Simulation summary

orthorhombic CaPtPb2O6 in Cmmm, #65, uniaxially strained by +3% along [100]
functional: MS-B86bl
volume: 14.9 Å3/atom

tetragonal Ga4AlN4As in I-4m2, #119, P = 10 GPa
functional: r2SCAN-L
volume: 12.4 Å3/atom

tetragonal Mg4ZnO5 in I4/m, #87
functional: PET-MAD-S 1.6 (machine-learned potential)
volume: 9.4 Å3/atom

cubic Ni2P in Fm-3m, #225
functional: r2SCAN+rVV10
volume: 11.6 Å3/atom
experiment: Ni2P (P-62m): volume = 11.17 Å³/atom (diffraction)

monoclinic CsGaSe2 in C2/c, #15
functional: DFT (r2SCAN)
volume: 35.0 Å3/atom

LiScC in F-43m, +1% uniaxial strain along [111]
functional: DFT (r2SCAN)
volume: 12.6 Å3/atom

monoclinic W4SeS3Te4 in Pm, #6
functional: optB88-vdW
volume: 23.0 Å3/atom

wurtzite AlAs in P63mc, #186
functional: SG4
volume: 22.7 Å3/atom
experiment: AlAs (F-43m): volume = 22.67 Å³/atom (diffraction)

monoclinic InSnIBr2 in C2/m, #12
functional: DFT (PBEsol)
volume: 36.5 Å3/atom

cubic GeSi2N4 in Fd-3m, #227, P = 5 GPa
functional: DFT (r2SCAN)
volume: 8.6 Å3/atom

rhombohedral Ni4Ag in R-3m, #166
functional: PET-OMat-S (machine-learned potential)
volume: 12.2 Å3/atom

trigonal Cd3Hg3Se5Te in P3m1, #156, (10-10) in-plane biaxial strain of -0.5%
functional: DFT (r2SCAN)
volume: 30.1 Å3/atom